We ran PBE on Ba2TaTiO6 [Fm-3m] and found that its B0 is 163 GPa.
We ran PBE on Ca2Si3C [R32] (uniaxial [1-100] strain of +1.2%) and found that its mean transverse strain ε_trans is -0.380 %.
We ran PBEsol on B82 InNi2 (remark: doubtful) and found that its DOS within ~0.2 eV of EF is 0.660 states/eV per atom.
When the sodium silver sulfide NaAgS [Pnma] is calculated with LAK (remark: doubtful), the reciprocal of the direction-averaged inverse hole effective mass is 0.374 m0.
We ran PBEsol+D3(BJ) on Al2PAs [P3m1] (+3.6% biaxial strain in the (0001) plane) and found that its total energy per atom referenced to zero strain is 29.16 meV atom⁻¹ and its avg. in-plane stress (+ = tension) is 5.861 GPa.
When NiPtGeSi [Pmc2_1] ((001) in-plane biaxial strain of +0.5%) is calculated with vdW-DF-C09, the DOS within ~0.2 eV of EF is 0.260 states/eV per atom.
When Li2MgI4 [P-42m] is calculated with PET-OMAD-S (machine-learned potential), the c44 is 6.69 GPa.
When intermetallic Pt3NiAl4 [R3] ((0001) in-plane biaxial strain of +0.5%) is calculated with LDA, the mean atomic volume is 14 Å³/atom.
When ordered HgS0.5Se0.5 [P3m1] (uniaxial [0001] strain of +2%) is calculated with r2SCAN, the calculated VBM–CBM gap is 0.0 eV.
When ordered Sn0.25Si0.75O2 [C2] is calculated with rigid-ion Morse (force field) (remark: without LO-TO splitting), the highest phonon wavenumber at q = 0 (without LO–TO splitting) is 1057 cm⁻¹.
When NiAs-type AlAs [P6_3/mmc] is calculated with PBEsol, the volumetric mass density is 4.681 g cm⁻³, the nearest-neighbor distance averaged over all atoms is 2.625 Å, the cell parameter a is 3.744 Å, the unit cell dimension c is 5.955 Å and the shortest distance between aluminum and a neighbouring atom is 2.625 Å. In the lab, AlAs (phase not stated) shows a density of 3760 kg/m³ (4 K).
When ordered Zr0.5Ti0.5N [P-6m2] is calculated with TPSS, the calculated VBM–CBM gap is 0.0 eV.
We ran PBE on the tantalum niobium phosphide TaNb2P3 [I4/mmm] (under 8 GPa pressure) and found that its DOS within ~0.2 eV of EF is 0.705 states/eV per atom.
When zinc-blende SiC ((001) in-plane biaxial strain of +2%) is calculated with PET-MAD-S 1.6+D3(BJ) (machine-learned potential), the mean atomic volume is 10 Å³/atom. When unstrained SiC (F-43m) is measured, the volume is 10.35 Å³/atom (diffraction).
When an ultrathin sheet of Zr2Hf2S3Se5 is calculated with PBEsol, the formation enthalpy is -1.4 eV atom⁻¹.
When intermetallic Ni3Pd [Pm-3m] (in the PdPt3 lattice) is calculated with PET-OMat-S (machine-learned potential), the B0 is 25 GPa.
We ran r2SCAN+rVV10 on Mo3SnSe8 [P-6m2] and found that its volumetric mass density is 6.546 g cm⁻³, its nearest-neighbor distance averaged over all atoms is 2.583 Å, its cell parameter a is 3.415 Å, its unit cell dimension c is 26.08 Å and its mean distance d_avg of the 3 nearest atoms from the Se site is 2.583 Å.
We ran GLLB-SC on the tantalum oxide Ta2O5 [Cmmm] and found that its reciprocal of the direction-averaged inverse hole effective mass is 2.657 m0.
When ordered Sn0.5Ge0.5O [Cm] is calculated with rev-vdW-DF2, the effective mass of electrons is 0.35 m0.
When the magnesium oxide MgO [R-3m] ((0001) in-plane biaxial strain of +0.5%) is calculated with PET-MAD-S 1.6 (machine-learned potential), the mean atomic volume is 9 Å³/atom. Experimentally, unstrained MgO (Fm-3m) has a volume of 9.34 Å³/atom (296 K, diffraction).
When SnW3S4Se4 [Pmm2] is calculated with vdW-DF-cx, the mean atomic volume is 21 Å³/atom.
We ran PET-OMat-S (machine-learned potential) on Y2ScAsN4 [Pmm2] and found that its mean atomic volume is 16 Å³/atom.
When the hafnium molybdenum silicide HfMoSi4 [Cmme] is calculated with PBEsol, the mean atomic volume is 15 Å³/atom.
We ran PET-OMat-S (machine-learned potential) on Ta3Hf4VSi8 [Pmm2] (remark: without LO-TO splitting) and found that its highest phonon wavenumber at q = 0 (without LO–TO splitting) is 386 cm⁻¹.